First-principles data

Formula	Space group	Case	Functional	Remark	Result	experiment
SrGeMoO6	P312	(11-20) surface, 5.2 Å film	PBE	-	mean NN distance 1.843 Å; film thickness measured between the outermost atomic centers 6.263 Å; shortest interatomic distance 1.684 Å	-
HfVO4	P21	(001) surface, 9.9 Å film	r2SCAN	doubtful: it includes the strain energy of another functional's geometry	surface energy γ 2.66 J m⁻²	-
rhombohedral TaKO3	R-3, no. 148	-	PW91	-	effective mass of electrons 2.80 m_0	TaKO3 (Pm-3m): electron mass = 0.5 m_e (density-of-states, degenerate n-type, Schottky barrier tunnelling)
hexagonal ordered Ta0.5Nb0.5STe	P-6m2, no. 187	neutral Nb-site vacancy, supercell size: 24 atoms, reference: pure elements	MACE-MPA-0 (machine-learned potential)	doubtful: it includes the strain energy of another functional's geometry	E_f 2.09 eV	-
monoclinic Hg2Cd4S5Se	Cm, no. 8	Te incorporated on the S sublattice (site 1 of 5), 1 out of 15	optB88-vdW	doubtful: it includes the strain energy of another functional's geometry	ΔE_sub 0.80 eV	-
CoCu2Al	P4mm	-	PBEsol	-	near-Fermi-level density of states (DOS, window half-width ≈ 0.4 eV) 0.557 states/eV per atom; DOS spin polarization near EF -2.38 %; largest local spin magnetic moment μ_spin 0.232 μ_B	-
trigonal AlGaInP3(11-20) surface	P3m1, no. 156	5.9 Å thick film	PBE	doubtful: it includes the strain energy of another functional's geometry	surface energy γ 0.77 J m⁻²	-
SnHf2S6	-	two-dimensional structure	PBEsol	-	a 3.609 Å; cell length b 18.91 Å; thickness excluding van der Waals radii 3.120 Å	-
α-Sn	Fd-3m	(110) surface, 9.3 Å film, hydrogen-capped	PBEsol	-	surface energy γ relative to the bulk crystal and gas-phase H2 0.479 J m⁻²	-
tetragonal AlPt(110) surface	P4/mmm, no. 123	11.4 Å thick film	PBEsol	-	near-Fermi-level density of states (DOS, window half-width ≈ 0.2 eV) 0.293 states/eV per atom	-
rhombohedral ordered K0.5Na0.5I	R-3m, no. 166	-	r2SCAN	doubtful: it includes the strain energy of another functional's geometry	E_form -1.70 eV per atom	-
trigonal HgCd2S2Se(11-20) surface	P3m1, no. 156	8.5 Å thick film	PBE	-	surface energy γ 0.25 J m⁻²	-
MnS	Fm-3m	(001) surface, 12.4 Å film	LDA	not the ground state	surface energy γ 0.65 J m⁻²	-
SnSb	P4/mmm	(100) surface, 18.6 Å film	PW91	-	calculated Eg 0.00 eV	bulk SnSb (phase not stated): band gap = 0 eV (a metal, no gap)
MgZn2O3	P3m1	Mn substituting for Zn (site 1 of 4), 1 in 12	PBEsol0	doubtful	calculated largest Eg near the Fermi energy 2.622 eV	MgZn2O3 (alloy, P63mc): band gap = 3.99 eV (film, optical transmission)
gupeiite (Fe3Si)	-	(110) facet, 5.9 Å thick film	PBE	-	near-Fermi-level density of states (DOS, window half-width ≈ 0.2 eV) 0.907 states/eV per atom; DOS spin polarization near EF -39.46 %; largest local spin magnetic moment μ_spin 2.632 μ_B	-
L12 La3In	Pm-3m	(111) surface, 5.9 Å film	PBE	-	surface energy γ 0.72 J m⁻²	-
α-SnS	Pnma	-	MS2	-	E_form -0.47 eV per atom	formation enthalpy = -100 kJ/mol (298 K)
ZrO2	-	thin (100)-oriented layer, ~10 Å thick, outermost O replaced by S	HSE06@PBE	-	E_vac − E_CBM 4.66 eV	-
Janus PtSSe	P3m1, no. 156	two-dimensional structure, layer count 1	r2SCAN	doubtful	E_vac − E_VBM 6.64 eV	-
tetragonal AlLaO3	I4/mcm, no. 140	-	HSE06@PBE	-	calculated smallest valence-to-conduction band gap at the same k-point 5.352 eV	AlLaO3 (R-3c): band gap = 5.6 eV (single crystal, optical measurement)
rhombohedral GaCuSTe	R3m, no. 160	neutral Cu antisite on the Ga site, supercell size: 28 atoms, reference: pure elements	vdW-DF-cx	doubtful: it includes the strain energy of another functional's geometry	E_f 0.96 eV	-
trigonal Pt2Si	P31m, no. 157	Ge incorporated on the Si sublattice (9-fold site), 1 out of 9	PBE	-	near-Fermi-level density of states (DOS, window half-width ≈ 0.4 eV) 0.200 states/eV per atom	-
cubic CoCs3F6(110) surface	Fm-3m, no. 225	10.2 Å thick film	HSE06	not the ground state; doubtful: the run may have ended in a false, metastable or unconverged electronic or spin state	magnetization M 0.33 Bohr magnetons per atom	-
trigonal ordered W0.5Mo0.5N(10-10) surface	P-3m1, no. 164	4.9 Å thick film	PET-OMAD-S (machine-learned potential)	-	surface energy γ 1.84 J m⁻²	-
tetragonal IrRu	P4/mmm, no. 123	-	PBEsol	-	near-Fermi-level density of states (DOS, window half-width ≈ 0.2 eV) 0.889 states/eV per atom; average Fermi velocity 7.076 10⁵ m/s	-
1T-CrTe2	-	two-dimensional structure, layer count 3	rVV10	-	mean NN distance 2.724 Å; thickness excluding van der Waals radii 15.73 Å; mean interlayer distance 6.257 Å	-
trigonal ordered MoS1.25Te0.75	P3m1, no. 156	Se incorporated on the S sublattice (site 1 of 5), 1 out of 20	HSEsol	-	calculated highest occupied to lowest unoccupied eigenvalue gap 0.152 eV	-
monoclinic In2Cu3ScO6(010) surface	C2/m, no. 12	4.9 Å thick film	SevenNet-0 (machine-learned potential)	-	surface energy γ 0.78 J m⁻²	-
brookite (TiO2)	-	-	PBE	-	volume 11.0 Å^3/atom	volume = 10.72 Å³/atom (diffraction)
rhombohedral CdPbSSe	R3m, no. 160	neutral Pb-site vacancy, 28-atom host supercell	HSE06	-	calculated largest Eg near the Fermi energy 1.712 eV; calculated highest occupied to lowest unoccupied eigenvalue gap 0.082 eV; largest local spin magnetic moment μ_spin 0.346 μ_B	-
tetragonal ordered Zr0.5Ti0.5O2	I4_1/a, no. 88	-	PET-OMAD-S (machine-learned potential)	-	volume 10.6 Å^3/atom	-